First-principles data

crystal; space group; functional; remark; calculated E_gap [eV]; experiment
Sr₆Ge; P4/nmm; r2SCAN meta-GGA; -; 0.00; -
beryllium orthosilicate; Pmn2₁; HSE06 hybrid DFT; -; 8.12; Be2SiO4 (R-3): band gap = 8.5 eV (single crystal, 300 K, estimate from VUV reflection and luminescence excitation spectra)
CuHg₂AlS₄; I4̄; HSE06 hybrid DFT; -; 1.34; -
terbium(III) hydride; P3̄c1; HSE06 hybrid DFT; 4f levels left out; 0.28; -